Calculated properties

Sr₂CaUO₆ (space group C2/m, no. 12) by DFT-r2SCAN => volume 15.3 Å³ per atom
Fe₂BS (space group P6₃/mmc, no. 194), double counting: fixed, kelvin: 600 by PBEsol+DMFT at 600 K with a fixed double counting, paramagnetic => DMFT-calculated electronic gap of the paramagnet 0.0 eV, mass enhancement m*/m from DFT+DMFT 2.8, DMFT electronic specific heat coefficient per formula unit 100.7 mJ/(mol K²), maximum persistent local moment μ_loc (one Cartesian component, paramagnetic DMFT) 1.3 μB, maximum DMFT instantaneous local moment √⟨m_z²⟩ 2.08 μB
rock-salt ScN (space group Fm-3m) by DFT-r2SCAN => volume 11.4 Å³ per atom [measured: volume 10.94 Å³/atom (diffraction)]
K₃TaSe₄ (space group I4̄3m, no. 217) by DFT-HSE06 => net spin moment 0.00 μB per atom
LaPtGe₂ (space group Cmcm, no. 63) by DFT-r2SCAN => mass density 9.39 g/cc, atomization energy per atom 5.35 eV atom⁻¹, N(EF) 0.334 per eV per atom
P6S3 (space group C2/c) by r²SCAN+D4 => mass density 2.06 g/cc, E_compound − E_competing phases 273 meV atom⁻¹
Sr₂AlOsO₆ (space group Fm3̄m, no. 225) by DFT-r2SCAN => volume 11.5 Å³ per atom
Tl₂PdF₆ (space group P3̄m1, no. 164) by DFT-r2SCAN => net spin moment 0.00 μB per atom
Lu₂Mo₃Si₄ (space group P2₁/c, no. 14) by DFT-PBE => volume 16.4 Å³ per atom
spinel ZnFeCrO₄ (space group Imma, no. 74) by r²SCAN+U => largest local moment 4.00 μB, saturation magnetization 0.32 T, energy of the lowest non-ferromagnetic order relative to the ferromagnetic state -39 meV per magnetic atom
NiPdPt2O6 (space group Pbam) by r²SCAN+U => ΔHf -0.84 eV atom⁻¹
MnAl₂Te₄ (space group I4̄2m, no. 121) by r²SCANh => net spin moment 0.00 μB per atom
BaSrFe₄O₈ (space group P3̄1m, no. 162) by r²SCAN+U => ΔHf -2.17 eV atom⁻¹
BiThTe (space group P4/nmm, no. 129) by DFT-r2SCAN => volume 31.6 Å³ per atom
LiTl₂AlF₆ (space group Fm3̄m, no. 225) by DFT-HSE06 => computed energy band gap 5.45 eV
AgCrP2Se6 (space group C2) by r²SCAN+rVV10 => mass density 4.96 g/cc, E_compound − E_competing phases -42 meV atom⁻¹, atomization energy per atom 3.38 eV atom⁻¹